Computed values

When hexagonal MgLuZn in P$\bar{6}$2m is calculated with HISS (remark: doubtful: it relaxed to a cell whose proportions differ from the given one's by over 8%), the calculated band gap is 0.00 eV.
When orthorhombic ZrGeO$_{4}$ in Cmmm (under biaxial strain of +1.6% in the (010) plane, other dimensions fixed) is calculated with PBEsol, the calculated band gap is 1.15 eV.
When tetragonal Mg$_{2}$YAg$_{3}$ in P4/mmm (constrained to the Mg$_{2}$YPd$_{3}$ lattice) is calculated with HSE12s, the calculated band gap is 0.00 eV.
When Hf2Mn3Ga in R-3m (+1% biaxial strain in the (0001) plane, other dimensions held) is calculated with PBEsol, the calculated band gap is 0.00 eV.
We ran HISS on monoclinic AgHg$_{2}$GaSe$_{2}$S$_{2}$ in Cm (constrained to the AgHg$_{2}$InSe$_{2}$S$_{2}$ lattice) and found that its calculated band gap is 0.97 eV.
We ran PBEsol on orthorhombic GeSiO$_{4}$ in Cmmm (+1.6% equibiaxial strain in (010)) and found that its calculated band gap is 2.67 eV.
When rocksalt ZnSe (under biaxial strain of +3% in the (001) plane, other dimensions fixed) is calculated with LDA, the calculated band gap is 0.00 eV. Experimentally, unstrained ZnSe (F-43m) has a band gap of 2.58 eV (298 K).
We ran r²SCAN+D3(BJ) on monoclinic KNaGe$_{2}$H$_{6}$ in Pm and found that its calculated band gap is 2.58 eV.
We ran HSE06 on Ru2CoAl4 in R-3m and found that its calculated band gap is 0.00 eV.
When orthorhombic Cu$_{2}$ZnSiSe$_{2}$Te$_{2}$ in Fmm2 is calculated with PBEsol+U, the calculated band gap is 0.31 eV.
We ran HSE06 on MgCu2SiSTe3 in Cm and found that its calculated band gap is 1.78 eV.
We ran r²SCAN+SOC on cubic MgTiPtPd in F$\bar{4}$3m and found that its calculated band gap is 0.00 eV.
We ran HSE06 on In2MgSeSTe2 in P1 and found that its calculated band gap is 1.92 eV.
We ran revTPSS on trigonal TiVBr$_{6}$ in P$\bar{3}$1m and found that its calculated band gap is 0.37 eV.
We ran HSE12s on Hf6NiSb2 in P-62m (on the lattice of Hf6NiGa2) and found that its calculated band gap is 0.00 eV.
When tetragonal BaLaS$_{2}$F in P4/nmm (-0.5% equibiaxial strain in (100)) is calculated with revPBE0, the calculated band gap is 2.15 eV.
When tetragonal V$_{4}$FeNi in P4/mmm is calculated with r2SCAN (remark: doubtful), the calculated band gap is 0.00 eV.
When monoclinic SeO$_{2}$ in C2/c is calculated with LDA, the calculated band gap is 2.26 eV.
When rhombohedral InGaZnO$_{4}$ in R3m (2.5 GPa) is calculated with evGW0@PBEsol, the calculated band gap is 3.35 eV. As measured, InGaZnO4 (R-3m) at ambient pressure has a band gap of 3.5 eV (single crystal).
When Pt is calculated with PBEsol, the calculated band gap is 0.00 eV. In the lab, Pt (Fm-3m) shows a band gap of 0 eV (a metal, no gap).
We ran HSE06 on RbNaHgF6 in P312 (on the lattice of CsNaHgF6) and found that its calculated band gap is 0.00 eV.
When monoclinic Hf$_{2}$AlSiGe in Cm is calculated with HSE06, the calculated band gap is 0.00 eV.
We ran TM on monoclinic TiSnS$_{2}$Se$_{2}$ in Pm (2 GPa) and found that its calculated band gap is 0.00 eV.
When ZrVCr4 in F-43m is calculated with HSE03, the calculated band gap is 0.00 eV.